{"formula": "TcV₈", "sg": "R3̄, no. 148", "xc": "DFT-r2SCAN", "shear modulus [GPa]": 49, "Young's modulus [GPa]": 136}
{"formula": "cubic zirconium tungstate", "sg": "P2₁3, no. 198", "xc": "DFT-r2SCAN", "electronic permittivity by r2SCAN": 3.38}
{"formula": "β-barium hexafluorozirconate", "xc": "DFT-r2SCAN", "calculated band gap [eV]": 7.19}
{"formula": "GaGeSe", "sg": "R-3m", "case": "neutral Se vacancy", "xc": "r2SCAN+rVV10", "change of the net moment by a vacancy [μB]": 0.00}
{"formula": "B82-Zr2Al", "sg": "P63/mmc", "case": "(11-20) surface", "xc": "r2SCAN+rVV10", "work function [eV]": 4.22}
{"formula": "AlY₃O₆", "sg": "Cmc2₁, no. 36", "xc": "an optimally tuned hybrid (PBE-based, with a spin-orbit correction)", "calculated excess of the least direct gap over the band gap, by the optimally tuned hybrid [eV]": 0.14}
{"formula": "chalcopyrite CuBS₂", "xc": "DFT-r2SCAN", "density [g/cm³]": 4.09, "energy above competing phases [meV/atom]": -16, "cohesive energy [eV/atom]": 4.44}
{"formula": "full-Heusler AlMnCo₂ (110)", "xc": "the study of a molecule's splitting in DFT (r2SCAN, on a path from the gas that only a learned potential relaxed)", "remark": "on (110)", "barrier to splitting gaseous H2 in r2SCAN [eV]": 0}
{"formula": "CrCa₂SbO₆", "sg": "P2₁/c, no. 14", "lab value": "saturation moment per atom = 0.235 μB (polycrystal, 2 K, magnetization)", "xc": "r2SCAN+U", "net moment [μB/atom]": 0.30}
{"formula": "divanadium phosphide", "sg": "Pnma, no. 62", "xc": "r2SCAN+rVV10", "net moment [μB/atom]": 0.00}
{"formula": "YMnAl", "sg": "Imma", "xc": "DFT-r2SCAN", "volume [Å³/atom]": 20.2}
{"formula": "V₃La₅O₇S₆", "sg": "Pmmn, no. 59", "xc": "DFT-r2SCAN", "bulk modulus [GPa]": 110}
{"formula": "Ti₃O₁₆C₅", "sg": "P1, no. 1", "xc": "r2SCANh", "calculated band gap [eV]": 3.30}
{"formula": "ZnCu₆Ti", "sg": "Pmm2, no. 25", "xc": "r2SCAN+rVV10", "remark": "the magnetic order is undecided", "largest atomic moment [μB]": 0.39, "magnetisation [T]": 0.08, "size of the spin polarisation at Fermi level [%]": 6, "lead of parallel spins over the best other order [meV per magnetic atom]": 3}
{"formula": "BiLaO₃", "sg": "R3c, no. 161", "case": "Pb substitutional on La (PbLa)", "xc": "r2SCAN, against HSE06's band edges", "defect's donor level, below the conduction-band bottom [eV]": 2.92, "defect's acceptor level, above the valence-band top [eV]": 1.47, "defect's deepest level, from the nearer band edge [eV]": 1.47}
{"formula": "Ga₄As₃N (110)", "sg": "P4̄3m, no. 215", "xc": "RPBE", "adsorption energy of H by RPBE [eV]": -0.42}
{"formula": "Y₂O₅Te", "sg": "P2₁/c, no. 14", "xc": "DFT-r2SCAN", "bulk modulus [GPa]": 62}
{"formula": "Sc₃CoO₇", "sg": "Amm2, no. 38", "xc": "DFT-r2SCAN", "net moment [μB/atom]": 0.18}
{"formula": "AgNa₄Cl₅", "sg": "Immm, no. 71", "xc": "r2SCAN+rVV10", "bulk modulus [GPa]": 33}
{"formula": "Ba₃Nb₂O₁₈P₄", "sg": "P1̄, no. 2", "xc": "DFT-HSE06", "calculated least direct gap [eV]": 4.91}
{"formula": "ZnCdS₂", "sg": "P4̄m2, no. 115", "xc": "a learned potential, harmonic, on a structure that the potential relaxed and DFT didn't", "lowest optical phonon at Γ (negative if imaginary) by a learned potential [cm⁻¹]": 70, "highest phonon at Γ without the LO shift by a learned potential [cm⁻¹]": 317, "lowest phonon among the waves that double the cell (negative if imaginary) by a learned potential [cm⁻¹]": 46, "most imaginary phonon (negative, or 0 if there is none) by a learned potential [cm⁻¹]": 0, "top of the phonon spectrum by a learned potential [cm⁻¹]": 335, "mean phonon frequency by a learned potential [cm⁻¹]": 199}
{"formula": "Li16Tl15MgZn16S32", "sg": "P1", "xc": "r2SCANh", "calculated band gap [eV]": 0.87}
{"formula": "IrRhO₄", "sg": "Cmmm, no. 65", "xc": "DFT-r2SCAN", "bulk modulus [GPa]": 277}
{"formula": "CuGe12Si16P3", "sg": "P1", "case": "interstitial Fe", "xc": "the study of a defect in HSE06 (with r2SCAN's lattice and size correction)", "defect's donor level by HSE06, below the conduction-band bottom [eV]": 0.29, "defect's deepest level by HSE06, from the nearer band edge [eV]": 0.29}